DFT results

HSE06+D3 run on CuAu-ordered AlCuSe2, uniaxial strain ε = +0.8% along [110] finished: computed electronic band gap = 2.1 eV; vs experiment: unstrained AlCuSe2 (I-42d): band gap 2.67 eV (295 K)
SG4 run on Sc3Sb2Te [P-3m1] finished: computed electronic band gap = 0.0 eV
HSE06 run on Al3GaInAs5 [Imm2], with the lattice vectors of InGaAl3P5 finished: computed electronic band gap = 1.8 eV
DD-r2SCANH run on HgCs2ClBr3 [Immm] finished: computed electronic band gap = 3.4 eV
r²SCAN run on NbTiB4 [Pmma], 2/2 SL finished: computed electronic band gap = 0.0 eV
HSE06 run on LaYSb2B2N2 [P4mm] finished: computed electronic band gap = 0.0 eV
HSE06 run on AuPtAg10 [Fmmm], +3% equibiaxial strain in (100) finished: computed electronic band gap = 0.0 eV
TASK run on AlGaPSb [P222_1] finished: computed electronic band gap = 1.3 eV
HSE03 run on InV4SiC2 [P-6m2] finished: computed electronic band gap = 0.0 eV
HSE06 run on CuPtY2 [Fm-3m] finished: computed electronic band gap = 0.0 eV
HSE06 run on Rh5W3 [Amm2], at 6 GPa finished: computed electronic band gap = 0.0 eV
HISS run on LaZn2Ca [Fm-3m] finished: computed electronic band gap = 0.0 eV
PBEsol run on HfSn2PtS8 [C2/m], +3% biaxial strain in the (100) plane finished: computed electronic band gap = 0.6 eV
HSE06 run on Zr2N [I41/amd], +4.5% biaxial strain in the (001) plane finished: computed electronic band gap = 0.0 eV
HSEsol+SOC run on Cd4MgTe5 [R3m], uniaxial strain ε = +2.25% along [1-100] finished: computed electronic band gap = 1.2 eV
LDA run on Ag4Au2TaNbS8 [P-4m2], -3% biaxial strain in the (001) plane, other dimensions held finished: computed electronic band gap = 1.0 eV